Calculated properties

B2 ErZn (#221)
functional: PET-OMat-S (machine-learned potential)
remark: not the ground state
Hill shear modulus: 32.77 GPa
Hill Young's modulus E<sub>H</sub>: 83.13 GPa
elastic stiffness constant C<sub>11</sub>: 91.31 GPa
elastic stiffness constant C<sub>12</sub>: 44.05 GPa
elastic stiffness constant C<sub>44</sub>: 40.80 GPa
ν<sub>VRH</sub>: 0.268

orthorhombic aluminum tantalate (#36)
functional: SevenNet-l3i5 (machine-learned potential)
V/N: 12.2 Å3/atom
measured: AlTaO4 (C2/m): volume = 11.73 Å³/atom (diffraction)

orthorhombic CoVSe<sub>4</sub> (#65), cell parameters taken from CoVS<sub>4</sub>
functional: TPSS
density of states N(E) averaged over approximately E<sub>F</sub> ± 0.2 eV: 0.524 states/eV per atom

tetragonal ordered Hf<sub>0.5</sub>Zr<sub>0.5</sub>O<sub>2</sub> (#115), [001] axis strained uniaxially by +2%
functional: GGA-PBEsol
electron effective mass m*: 0.88 m_e

orthorhombic TaMoIr<sub>3</sub>Co<sub>3</sub> (#38), +1.5% biaxial strain in (010), no Poisson relaxation
functional: GGA-PBEsol
avg. NN distance r<sub>NN</sub>: 2.582 angstrom
shortest bond length from Co to its first coordination sphere: 2.515 angstrom
maximum distance from Co to its first-shell neighbors: 2.854 angstrom

BaCaHfTiO6 (I-4), at 7.5 GPa
functional: LDA
ΔV/V: -3.707 %

MnAu (C2/m), -1.5% biaxial strain in the (100) plane
functional: GGA-PBEsol
V/N: 15.3 Å3/atom

hexagonal Zn<sub>4</sub>Ga<sub>2</sub>O<sub>7</sub> (#194)
functional: GGA-PBEsol
V/N: 11.2 Å3/atom

trigonal ordered Ga<sub>0.5</sub>Sc<sub>0.5</sub>N (#156), cell parameters taken from GaAlN<sub>2</sub>
functional: GW (G0W0@PBE)
calculated E<sub>gap</sub>: 3.98 eV

rhombohedral RuCo<sub>2</sub>NiSi<sub>8</sub> (#160), under uniaxial strain of -3% in the [0001] direction, other dimensions fixed
functional: GGA-PBEsol
calculated E<sub>gap</sub>: 0.00 eV

Fe<sub>2</sub>SbPSe<sub>6</sub>, two-dimensional structure, biaxial strain ε<sub>∥</sub> = +1.5%
functional: SevenNet-l3i5 (machine-learned potential)
strain energy per atom: 2.040 meV atom⁻¹
mean in-plane stress (σ<sub>xx</sub> + σ<sub>yy</sub>)/2 (negative in compression): 0.641 N/m

magnesite (MgCO3) (R-3c), +2.4% uniaxial strain along [11-20]
functional: GGA-PBE
lattice constant a: 4.692 angstrom
lattice parameter c: 15.08 angstrom
ρ: 2.879 g cm⁻³
avg. NN distance r<sub>NN</sub>: 1.463 angstrom
shortest bond length from Mg to its first coordination sphere: 2.118 angstrom
maximum distance from Mg to its first-shell neighbors: 2.164 angstrom
measured: unstrained MgCO3 (magnesite, R-3c): a = 4.62, c = 14.99 Å, density = 3 g/cm³ (288 to 293 K)